In<sub>6</sub>P<sub>4</sub>SbAs [Pm]
functional: hybrid DFT (HSE06)
calculated band gap: 0.59 eV

PbO [Pnma]
functional: hybrid DFT (HSE06)
calculated band gap: 2.53 eV
expt.: PbO (tetragonal, P4/nmm): band gap = 1.9 eV (indirect)

scheelite-type LuVO<sub>4</sub> [I4<sub>1</sub>/a], (101) surface, 4.5 Å film
functional: DFT (r2SCAN)
calculated band gap: 3.86 eV
expt.: bulk LuVO4 (I41/amd): band gap = 3.79 eV (normal-incidence reflectance maximum)

CdN<sub>6</sub> [C2]
functional: hybrid DFT (HSE06)
calculated band gap: 4.02 eV

chalcopyrite CuGaSe<sub>2</sub>
functional: PBE0
calculated band gap: 2.01 eV
expt.: band gap = 1.68 eV (chalcopyrite)

Ba<sub>3</sub>Si<sub>2</sub>As<sub>4</sub> [C2/c]
functional: HISS+SOC
calculated band gap: 1.53 eV

Hf<sub>4</sub>NbMoC<sub>4</sub>N<sub>2</sub> [C2]
functional: hybrid DFT (HSE06)
calculated band gap: 0.00 eV

TiRh<sub>5</sub>Ga<sub>4</sub> [P4/mmm], (110) surface, 6.2 Å film
functional: hybrid DFT (HSE06)
calculated band gap: 0.00 eV

Ga<sub>2</sub>GeS [I-42d], (110) surface, 15.8 Å film
functional: OFR2
calculated band gap: 1.05 eV

Ga<sub>2</sub>Sn<sub>2</sub>Bi [I4/mmm], (101) surface, 3.8 Å film
functional: r2SCAN+rVV10
calculated band gap: 0.00 eV

Fe<sub>5</sub>CoNi<sub>4</sub> [P4/mmm]
functional: HSE12s
calculated band gap: 0.00 eV

LaCu2SnSb, (110) film, about 9 Å thick ({100} on the underlying tetragonal axes), with Zn for the outermost Cu
functional: hybrid DFT (HSE06)
calculated band gap: 0.00 eV

Y<sub>3</sub>Sn<sub>4</sub> [Cmcm]
functional: DFT (r2SCAN)
calculated band gap: 0.00 eV

AgCu<sub>4</sub>Zn<sub>5</sub> [P4/mmm], (110) surface, 6.0 Å film
functional: SG4
calculated band gap: 0.00 eV

CaMgGa<sub>2</sub>Al, (100) thin film, about 11 Å thick, with Sn for the outermost Al
functional: hybrid DFT (HSE06)
calculated band gap: 0.00 eV

Ta<sub>3</sub>W<sub>2</sub>Mo [Cmmm], (010) surface, 20.3 Å film
functional: DFT (PBEsol)
calculated band gap: 0.00 eV

ZrRhCuSi<sub>2</sub> [I-4m2], (100) surface, 7.5 Å film
functional: HISS
calculated band gap: 0.00 eV

BeMg₂TeSeS [Cm, No. 8]
functional: N12-SX
calculated band gap: 3.02 eV

Ta<sub>3</sub>V<sub>2</sub>C<sub>5</sub> [C2/m], (100) surface, 13.3 Å film
functional: DFT (PBEsol)
calculated band gap: 0.00 eV

Ti<sub>3</sub>FeRh<sub>2</sub> [P4/mmm], (110) surface, 6.2 Å film
functional: HISS
calculated band gap: 0.00 eV

Ta<sub>2</sub>Ru [I4/mmm], (001) surface, 14.5 Å film
functional: HISS+SOC
calculated band gap: 0.00 eV

TiVMoCo [F-43m]
functional: TM
calculated band gap: 0.00 eV

rock-salt GaTe [Fm-3m]
functional: hybrid DFT (HSE06)
calculated band gap: 0.00 eV
expt.: GaTe (layered, C2/m): band gap = 1.66 eV (300 K)

La<sub>3</sub>NTeSe [P2<sub>1</sub>/m]
functional: HSE03
calculated band gap: 0.00 eV

AgNiO<sub>2</sub> [C2/c], (001) surface, 9.9 Å film
functional: DFT (PBEsol)
calculated band gap: 0.00 eV

ScIrAl<sub>2</sub> [Cmcm]
functional: r2SCAN+SOC
calculated band gap: 0.00 eV

GeSc<sub>2</sub>Te<sub>4</sub> [I-4m2], (100) surface, 14.6 Å film
functional: HSEsol
calculated band gap: 1.14 eV

Y<sub>6</sub>RuGa<sub>2</sub> [P-62m], (10-10) surface, 20.0 Å film
functional: hybrid DFT (HSE06)
calculated band gap: 0.00 eV

LuB<sub>2</sub>C [Pbam]
functional: HISS
calculated band gap: 0.00 eV

IrCoAl<sub>2</sub> [P4/mmm], (110) surface, 6.2 Å film
functional: hybrid DFT (HSE06)
calculated band gap: 0.00 eV

Hf<sub>3</sub>SiC [Cmcm], (110) surface, 6.5 Å film
functional: DFT (PBEsol)
calculated band gap: 0.00 eV

BaCaPt3Cu [R3m]
functional: DFT (r2SCAN)
calculated band gap: 0.00 eV